## zircon-type LuPO4 [I41/amd]
PBE+D3 results
calculated least direct gap: 5.99 eV
measured: optical gap 8.6 eV (host exciton creation energy)